DFT results

DFT (LDA) gives a (100)-oriented slab of CaN2 (about 9 Å thick, with Mg for the outermost Ca) a DOS near EF (about ±0.2 eV) of 0.525 states/eV per atom.

DFT-r2SCAN gives the (11-20) surface of alpha-NiS (P63/mmc) (3.4 Å film) a DOS near EF (about ±0.4 eV) of 0.945 states/eV per atom.

r2SCAN+D3(BJ)-ATM predicts that ordered Mg0.5Zn0.5O (R3m) has a calculated band-gap energy of 2.2 eV. Measurements on Mg0.5Zn0.5O (alloy, P63mc) find a band gap of 4.5 eV (film).

SevenNet-0 (machine-learned potential) predicts that a neutral S-on-Te antisite (site 1 of 3) in WMoSTe3 (P3m1) (under +2.4% of biaxial strain in the (0001) plane (on the ordered crystal's own axes), 24-atom cell, from the pure elements) (remark: doubtful: it includes the strain energy of another functional's geometry) has a defect formation energy of -1.1 eV.

PBEsol0 predicts that substitutional In on the Si site in HfSiC2 (R3m) (1 in 7) (remark: doubtful) has a net spin magnetisation per cell of 0.248 μB and a largest single-site spin moment (m_max) of 0.012 μB.

MACE-MPA-0+D3(BJ) (machine-learned potential) gives In4SeS3 (R3m) an incompressibility of 32 GPa.

DFT-PBE gives La2CoNi(11-20) surface (R3m) (4.0 Å film) (remark: doubtful: the cell's symmetry or starting geometry may have kept it from a lower structure) a work function φ of 2.9 eV.

DFT-PBEsol gives a (100)-oriented slab of FeAs2 (about 10 Å thick, with Bi for the outermost As) a mean NN distance of 2.361 Å, a thickness d from the bottommost to the topmost atom of 10.72 Å and a substituent–host nearest-neighbor distance in the film of 2.614 Å.

DFT-PBEsol predicts that In5GaN6 (P31m) has an InN–GaN mixing energy (P63mc endmembers as reference) of 13.88 meV per atom.

GFN1-xTB (tight binding) predicts that Ge-I has a V/N of 24 A^3/atom. Experimentally, it has a volume of 22.63 Å³/atom (diffraction).

PET-OMat-S (machine-learned potential) predicts that NbMoN2 (P-6m2) has a minimum optical phonon frequency ω_min at the Γ point (imaginary modes negative) of 184.2 cm-1.

HSE03 gives pyrochlore La2Ti2O7 (Fd-3m) a calculated largest gap near EF of 4.187 eV and a calculated HOMO-LUMO energy gap ΔEHL of 4.187 eV. Experiment gives La2Ti2O7 (monoclinic perovskite, P21) a band gap of 3.8 eV.